Calculated properties

compound & space group & system & theory & remark & result & lab value \\
\hline
CuAu-type In0.5Ga0.5P & - & +1.5% biaxial strain parallel to (001) & GFN1-xTB (tight binding) & - & strain energy 3.123 meV/atom; direction-averaged in-plane stress σip (positive for tension) 1.371 GPa & - \\
Y2AsPO8 & I-4m2 & - & rSCAN & - & theoretical Eg 5.12 eV & - \\
w-BN & - & - & r2SCAN meta-GGA & - & theoretical minimum vertical band gap 8.954 eV & BN (hexagonal (layered), P63/mmc): smallest direct gap = 6.42 eV (film, 300 K, photocurrent excitation spectroscopy) \\
B2NP & P-4m2 & -1.5% biaxial strain parallel to (001) & GGA-PBEsol & - & C13 135.9 GPa; C33 515.0 GPa; C44 250.8 GPa; strain energy 6.332 meV/atom; direction-averaged in-plane stress σip (positive for tension) -8.053 GPa; isotropic Poisson ratio (VRH) 0.166 & - \\
CuRhWTi & P4mm & - & GGA-PBEsol & doubtful: the cell is unstable against strain in DFT & C11 216.8 GPa; C12 262.6 GPa; C13 183.6 GPa; C33 293.8 GPa; C44 121.7 GPa & - \\
CsBi2 & Fd-3m & - & SCAN & doubtful & electronic density of states near the Fermi level (within about 0.2 eV) 0.311 states/eV per atom & - \\
W2TaN3 & P-62m & - & GGA-PBEsol & - & E_form -0.63 eV atom⁻¹ & - \\
ordered In0.5Al0.5N & R3m & -0.8% biaxial strain parallel to (0001) & r2SCAN meta-GGA & - & average volume per atom 12.8 Å³ per atom & - \\
RuTiGe & P4/nmm & - & PET-MAD-S 1.6 (machine-learned potential) & - & average volume per atom 16.1 Å³ per atom & - \\
CuAlSe2 & R-3m & - & GGA-PBEsol & - & E_form -0.46 eV atom⁻¹ & - \\
TaHf2C2N & P3m1 & - & GGA-PBEsol & - & E_form -1.16 eV atom⁻¹ & - \\
Ca3Al2Si2 & Immm & - & GGA-PBEsol & - & Debye characteristic temperature from elastic data 460.0 K & - \\